Computed values

At the r²SCAN level, orthorhombic In3 La1 Rh1 Zn1 in Pmma shows a mean Bader basin volume (La) of 23.9 Å³, a mean Bader basin volume (Rh) of 21.3 Å³, a mean Bader basin volume (Zn) of 16.0 Å³ and a mean Bader basin volume (In) of 23.6 Å³.

According to r2SCAN+rVV10, Y5Al2Sb2 in Cmce has a formation energy of -0.9 eV/atom.

At the r²SCAN level, triclinic Ca1 O10 Si3 Y2 in P-1 shows a shear modulus of 46.0 GPa, a Young's modulus of 119 GPa, a Poisson ratio of 0.29, a density of 3.85 g/cm³, a hydrostatic bulk modulus of 94.3 GPa and a universal anisotropy index of 2.5.

According to r2SCAN+rVV10, monoclinic CaCO3·6H2O in C2/c has a volume of 8 Å³/atom. When it is measured, the volume is 8.26 Å³/atom (diffraction).